Computed values

SrMgS2 (space group R-3m) / PET-MAD-S 1.6 (machine-learned potential) / modulus of rigidity (Hill average) 37.73 GPa / Hill-averaged Young's modulus 94.28 GPa / C11 107.0 GPa / C12 41.49 GPa / C13 37.74 GPa / C33 116.4 GPa
YTaS4 (space group C2/c) / SevenNet-l3i5 (machine-learned potential) / modulus of rigidity (Hill average) 27.81 GPa / Hill-averaged Young's modulus 73.66 GPa / Poisson's ratio (Hill) 0.324 / polycrystalline longitudinal elastic wave velocity vl 4.623 km/s / polycrystalline shear wave velocity 2.358 km/s / θD^el 280.6 K
Sc3Y2AlN6 (space group C2/m) / PET-MAD-S 1.6 (machine-learned potential) / modulus of rigidity (Hill average) 132.2 GPa / Hill-averaged Young's modulus 318.1 GPa
ScInN2 (space group R-3m) / PET-OMat-S (machine-learned potential) / modulus of rigidity (Hill average) 94.38 GPa / Hill-averaged Young's modulus 240.2 GPa / C11 342.0 GPa / C12 107.1 GPa / C13 92.45 GPa / C33 320.2 GPa
wurtzite gallium arsenide / bond-order (force field) / modulus of rigidity (Hill average) 40.87 GPa / Hill-averaged Young's modulus 103.8 GPa / C11 132.2 GPa / C12 50.07 GPa / C13 43.27 GPa / C33 139.1 GPa [experiment: GaAs (F-43m): shear modulus 48.7 GPa, Young's modulus 117 GPa]
Ru3Co2Ni3 (space group P-4m2) / PET-OMat-S (machine-learned potential) / modulus of rigidity (Hill average) 101.5 GPa / Hill-averaged Young's modulus 261.8 GPa / C11 285.1 GPa / C12 182.0 GPa / C13 159.1 GPa / C33 293.4 GPa
Sn2ScTaO6 (space group Amm2) / MACE-MPA-0 (machine-learned potential) / modulus of rigidity (Hill average) 30.68 GPa / Hill-averaged Young's modulus 82.75 GPa
boron nitride (BN) (space group F-43m) / rev-vdW-DF2 / modulus of rigidity (Hill average) 386.0 GPa / Hill-averaged Young's modulus 864.2 GPa / ΔE relative to P-6m2 -5.07 meV per atom / Poisson's ratio (Hill) 0.119 / calculated Vickers hardness (empirical relation) 58.29 GPa [experiment: shear modulus 410 GPa (zincblende, ceramic, resonance ultrasound spectroscopy with micromechanics correction), Young's modulus 909 GPa (cubic, polycrystal, 298 K), Poisson's ratio 0.12 (cubic, polycrystal, 298 K), Knoop hardness 4700 kgf/mm² (cubic, HK 50)]
ScTaS2 (space group P-3m1) / SevenNet-l3i5 (machine-learned potential) / modulus of rigidity (Hill average) 70.19 GPa / Hill-averaged Young's modulus 177.8 GPa / C11 187.1 GPa / C12 81.64 GPa / C13 86.90 GPa / C33 277.8 GPa
Sn2SSe (space group R-3m) / GGA-PBEsol / modulus of rigidity (Hill average) 33.10 GPa / Hill-averaged Young's modulus 83.72 GPa / C11 102.1 GPa / C12 30.74 GPa / C13 46.08 GPa / C33 83.74 GPa
NbWSi4 (space group C2/m) / PET-OMat-S (machine-learned potential) / modulus of rigidity (Hill average) 145.8 GPa / Hill-averaged Young's modulus 348.1 GPa
diamond-cubic Ge (space group Fd-3m) / LDA / modulus of rigidity (Hill average) 54.76 GPa / Hill-averaged Young's modulus 131.3 GPa / C11 127.5 GPa / C12 45.23 GPa / C44 66.33 GPa [experiment: shear modulus 54.8 GPa, Young's modulus 131.6 GPa (isotropic aggregate from single-crystal data), C11 128.9 GPa (single crystal, 300 K), C12 48.3 GPa (single crystal, 298 K, adiabatic), C44 67.1 GPa (at room temperature, by ultrasonic waves, on a single crystal)]
RhNi2Cu2 (space group I4/mmm) / PET-OMat-S (machine-learned potential) / modulus of rigidity (Hill average) 64.43 GPa / Hill-averaged Young's modulus 172.8 GPa / C11 273.2 GPa / C12 123.1 GPa / C13 159.9 GPa / C33 202.1 GPa
LaFe3Sn2 (space group P6/mmm) / PET-OMat-S (machine-learned potential) / modulus of rigidity (Hill average) 48.03 GPa / Hill-averaged Young's modulus 119.1 GPa / C11 150.2 GPa / C12 59.78 GPa / C13 30.56 GPa / C33 146.1 GPa
CoRuGeSi (space group P4mm) / PET-OMat-S (machine-learned potential) / modulus of rigidity (Hill average) 52.85 GPa / Hill-averaged Young's modulus 144.4 GPa / Poisson's ratio (Hill) 0.366 / polycrystalline longitudinal elastic wave velocity vl 5.512 km/s / polycrystalline shear wave velocity 2.533 km/s / θD^el 360.1 K
Cd7S5Se2 (space group I-4m2) / Stillinger-Weber (force field) / modulus of rigidity (Hill average) 38.22 GPa / Hill-averaged Young's modulus 94.23 GPa / C11 112.3 GPa / C12 26.44 GPa / C13 37.54 GPa / C33 101.5 GPa
CsPbClI2 (space group Pmmm) / PET-OMAD-S (machine-learned potential) / modulus of rigidity (Hill average) 4.54 GPa / Hill-averaged Young's modulus 12.48 GPa / Poisson's ratio (Hill) 0.375 / polycrystalline longitudinal elastic wave velocity vl 2.137 km/s / polycrystalline shear wave velocity 0.956 km/s / θD^el 92.31 K
YBi2FeO6 (space group R3) / PET-OMat-S (machine-learned potential) / modulus of rigidity (Hill average) 34.20 GPa / Hill-averaged Young's modulus 91.22 GPa / C11 166.6 GPa / C12 103.7 GPa / C13 48.56 GPa / C33 120.5 GPa
Ga3AlP3Sb (space group Pmm2) / PET-MAD-S 1.6 (machine-learned potential) / modulus of rigidity (Hill average) 42.96 GPa / Hill-averaged Young's modulus 107.0 GPa / Poisson's ratio (Hill) 0.246 / calculated Vickers hardness (empirical relation) 6.487 GPa / polycrystalline longitudinal elastic wave velocity vl 5.507 km/s / polycrystalline shear wave velocity 3.197 km/s
In3Al3AsSb5 (space group P3m1) / PET-MAD-S 1.6 (machine-learned potential) / modulus of rigidity (Hill average) 24.17 GPa / Hill-averaged Young's modulus 62.20 GPa / C11 83.13 GPa / C12 31.82 GPa / C13 27.96 GPa / C33 96.28 GPa
rock-salt indium nitride (space group Fm-3m) / CHGNet 0.3.0 (machine-learned potential) / modulus of rigidity (Hill average) 34.47 GPa / Hill-averaged Young's modulus 92.67 GPa / Poisson's ratio (Hill) 0.344 / polycrystalline longitudinal elastic wave velocity vl 4.231 km/s / polycrystalline shear wave velocity 2.062 km/s / θD^el 291.9 K [experiment: InN (P63mc): Debye temperature 660 K (calorimetric, fit over narrow temperature range, heat capacity Debye fit)]
BaSrTi2S6 (space group P4/mmm) / SevenNet-l3i5 (machine-learned potential) / modulus of rigidity (Hill average) 31.79 GPa / Hill-averaged Young's modulus 84.41 GPa / C11 136.5 GPa / C12 55.84 GPa / C13 52.39 GPa / C33 139.8 GPa
BaY2CoO5 (space group Immm) / SevenNet-0 (machine-learned potential) / modulus of rigidity (Hill average) 55.28 GPa / Hill-averaged Young's modulus 142.7 GPa / Poisson's ratio (Hill) 0.291 / polycrystalline longitudinal elastic wave velocity vl 5.635 km/s / polycrystalline shear wave velocity 3.062 km/s / θD^el 419.9 K
Co4HfZrSi4 (space group Cmmm) / PET-OMat-S (machine-learned potential) / modulus of rigidity (Hill average) 99.05 GPa / Hill-averaged Young's modulus 251.1 GPa / Poisson's ratio (Hill) 0.267 / polycrystalline longitudinal elastic wave velocity vl 6.397 km/s / polycrystalline shear wave velocity 3.605 km/s / θD^el 501.9 K
Mn2SeTe (space group P3m1) / PET-OMat-S (machine-learned potential) (remark: not the ground state) / modulus of rigidity (Hill average) 11.52 GPa / Hill-averaged Young's modulus 31.17 GPa / C11 49.97 GPa / C12 28.02 GPa / C13 26.34 GPa / C33 57.56 GPa
CdZnTe2 (space group P-4m2) / PET-OMAD-S (machine-learned potential) / modulus of rigidity (Hill average) 18.05 GPa / Hill-averaged Young's modulus 47.45 GPa / C11 70.81 GPa / C12 20.07 GPa / C13 35.76 GPa / C33 59.38 GPa
1T-hafnium disulfide (space group P-3m1) / PBE+D3(BJ) / modulus of rigidity (Hill average) 28.33 GPa / Hill-averaged Young's modulus 68.47 GPa / C11 144.2 GPa / C12 26.03 GPa / C13 8.00 GPa
CdBe4STe4 (space group Imm2) / MACE-MPA-0+D3(BJ) (machine-learned potential) / modulus of rigidity (Hill average) 32.74 GPa / Hill-averaged Young's modulus 83.93 GPa
Li2Be2AsSb (space group P-6m2) / PET-MAD-S 1.6 (machine-learned potential) / modulus of rigidity (Hill average) 29.00 GPa / Hill-averaged Young's modulus 72.29 GPa / C11 155.7 GPa / C12 53.14 GPa / C13 9.66 GPa / C33 51.29 GPa
GeBiSbTe4 (space group C2/m) / MACE-MPA-0 (machine-learned potential) / modulus of rigidity (Hill average) 10.34 GPa / Hill-averaged Young's modulus 28.53 GPa
InGaAlN3 (space group Cc) / MACE-MPA-0 (machine-learned potential) / modulus of rigidity (Hill average) 86.24 GPa / Hill-averaged Young's modulus 219.8 GPa / maximum phonon frequency at Γ (simulation cell) 682.5 cm^-1 / ΔE relative to the Cm ordered structure (71% unlike pairs) 0.387 meV per atom / Poisson's ratio (Hill) 0.274 / calculated Vickers hardness (empirical relation) 13.02 GPa
alpha-Sr3P2O8 (space group R-3m) / PET-MAD-S 1.6 (machine-learned potential) / modulus of rigidity (Hill average) 47.79 GPa / Hill-averaged Young's modulus 123.2 GPa / C11 157.2 GPa / C12 69.22 GPa / C13 55.90 GPa / C33 201.7 GPa